DFT (r2SCAN) gives the tantalum selenide Ta5Se4 (I4/m) a volume per atom of 18.5 Å³/atom.
MS1 predicts that the molybdenum tungsten titanium carbide Mo3WTi2C6 (P-3m1) has an average DOS within approximately ±0.4 eV of the Fermi level of 0.442 states/eV per atom.
PET-OMat-S (machine-learned potential) predicts that GaInCo2Ir2Hf2 (P-4m2) (-1% biaxial strain in the (001) plane) has an E(ε) − E(0) of 2.253 meV per atom and an average in-plane stress (tensile positive) of -2.224 GPa.
DFT (r2SCAN) gives ZnCd3Se2Te2 (R3m) a volume per atom of 30.3 Å³/atom.
PET-OMat-S (machine-learned potential) predicts that the Sc-Co-Ag compound Sc3CoAg2 (P4/mmm) (+1.5% biaxial strain in the (001) plane) has a volume per atom of 18.8 Å³/atom.
hybrid DFT (HSE06) gives B7As3Sb4 (R3) (-1.2% biaxial strain in the (0001) plane) a calculated direct band gap of 2.438 eV, a directional harmonic mean hole mass ⟨1/m_h*⟩⁻¹ of 0.233 m₀, an E(ε) − E(0) of 4.814 meV per atom and an average in-plane stress (tensile positive) of -4.084 GPa.
DFT (PBEsol) gives Ga2In2PSb3 (P4mm) a unit-cell edge length a of 3.884 Å, a lattice parameter c of 13.16 Å, a crystallographic density D_x of 6.401 g/cm^3 and a mean nearest-neighbour distance of 2.732 Å.
PET-OMat-S (machine-learned potential) predicts that InGa2NSb2 (Cm) has a lowest zone-centre optic mode frequency (negative when imaginary) of 44.76 cm⁻¹.
HSE06+D3 predicts that PSF3 (Pmn21) (at 6 GPa) has a conduction-band effective mass of 0.61 m₀.
PET-MAD-S 1.6 (machine-learned potential) gives SnPb4Se5 (R-3m) (-1.2% uniaxial strain along [1-100]) an E(ε) − E(0) of 0.631 meV per atom and a σ (uniaxial, tension positive) of -0.541 GPa.
r2SCAN+D3(BJ) gives the zirconium niobium tin selenide ZrNbSn2Se8 (Pm) a volume per atom of 25.7 Å³/atom.
DFT-LDA predicts that the tungsten selenide WSe2 (P-6m2) has a volume per atom of 20.2 Å³/atom. Measurements on WSe2 (P63/mmc) find a volume of 20.26 Å³/atom (diffraction).
DFT (r2SCAN) gives ZrSi4C5 (R3m) a calculated direct band gap of 0.967 eV.
PBEsol+DMFT gives Ti2Cl3Br3 (Amm2) (+3% biaxial strain in the (010) plane, other dimensions held) a largest screened d-shell local moment in the paramagnetic phase of 0.656 Bohr magnetons, a largest equal-time local magnetic moment of any d shell of 1.453 Bohr magnetons and a mass enhancement m*/m of 1.812.
DFT (r2SCAN) gives Ba3MgTa2S9 (P-3m1) a formation energy from the elements of -1.77 eV per atom.
DFT (PBEsol) gives RhCo6 (C2/m) an average DOS within approximately ±0.2 eV of the Fermi level of 1.251 states/eV per atom, a spin polarization near the Fermi level of -50.19 % and a largest local magnetic moment (spin contribution) of 1.682 Bohr magnetons.
DFT (r2SCAN) gives Be2Si2P3Bi (C2) a polycrystalline transverse sound velocity of 3.895 km/s and a Debye characteristic temperature from elastic data of 481.3 K.
DFT (PBEsol) gives BiNdSbO4Cl (I4/mmm) a crystallographic density D_x of 7.377 g/cm^3, a mean nearest-neighbour distance of 2.319 Å, a unit-cell edge length a of 5.446 Å, a lattice parameter c of 17.44 Å and an average Cl-site bond length (20 nearest neighbors) of 3.483 Å.
HSE06+D3(BJ) predicts that V3TiS5Te3 (P3m1) has a calculated energy gap of 0.00 eV.
DD-r2SCANH predicts that the tin bromide SnBr2 (Pnma) (-1.5% uniaxial strain along [001]) has a calculated energy gap of 3.58 eV. Experiment gives unstrained SnBr2 (Pnma) a band gap of 3.4 eV.
MACE-MPA-0 (machine-learned potential) predicts that Al5N2PAs2 (R3m) (R3m order with 10% unlike pairs) has an energy relative to the R3m ordering with 20% unlike pairs of -6.909 meV per atom.
DFT (r2SCAN) predicts that WMo3N4 (C2/m) (+2% uniaxial strain along [001], other dimensions held) has a mean nearest-neighbour distance of 2.170 Å, a shortest N–neighbor distance in the first coordination shell of 2.154 Å and a longest N–X distance (X = first-shell neighbor) of 2.252 Å.
rMS-RPBEl gives TaTi2Se4Te2 (P3m1) (remark: doubtful: the average over energy may be far from the value at the Fermi level itself, and can even change the other way) an average DOS within approximately ±0.2 eV of the Fermi level of 0.691 states/eV per atom.
DFT (r2SCAN) gives the indium manganese zinc fluoride In2MnZnF6 (Fm-3m) (-3% uniaxial strain along [110], other dimensions held) a net magnetic moment μ of 0.50 μB/atom.